Computed values

* clinopyroxene CaCoSi2O6: GGA-PBEsol total magnetic moment per atom 0.30 μB per atom
* ScGaAl2O6 (R3), +4.5% biaxial strain in the (0001) plane, other dimensions held: HSEsol calculated minimum direct band gap 4.715 eV
* SnGeO4 (Cmmm), +1% biaxial strain in the (001) plane: GGA-PBEsol first-shell Sn bond distance (max.) 2.104 angstrom, strain component in the direction normal to (001) -0.671 %
* ZrGeSiS6 (P2): GGA-PBE calculated energy gap 1.41 eV
* B2 WMo, -1.5% uniaxial strain along [111]: GGA-PBEsol electronic DOS in a window of about ±0.2 eV centered on the Fermi energy 0.534 states/eV per atom, E_strain 3.886 meV per atom, applied uniaxial stress (σ > 0 for tension) -5.491 GPa
* SrTiO3 (Imma), -1.6% biaxial strain in the (001) plane: MACE-MPA-0 (machine-learned potential) mean atomic volume 12.0 Å3/atom; vs expt.: unstrained SrTiO3 (Pm-3m): volume 11.91 Å³/atom (diffraction)
* InGa2AlS6 (R3): MACE-MPA-0 (machine-learned potential) lowest zone-centre optic mode frequency (negative when imaginary) 59.51 cm⁻¹
* Ta2NbTiN4 (P3m1): GGA-PBE electronic DOS in a window of about ±0.4 eV centered on the Fermi energy 0.307 states/eV per atom
* Ge2OF5 (C2/m): GGA-PBE calculated minimum direct band gap 3.750 eV
* Ga5AlN6 (P31m): DFT-LDA calculated energy gap 2.39 eV
* NbP (I4_1md), +0.5% biaxial strain in the (001) plane: PET-OMat-S (machine-learned potential) mean atomic volume 16.3 Å3/atom
* BaSrHf2O6 (P4/mmm), +1.5% biaxial strain in the (001) plane: PET-OMAD-S (machine-learned potential) mean atomic volume 14.4 Å3/atom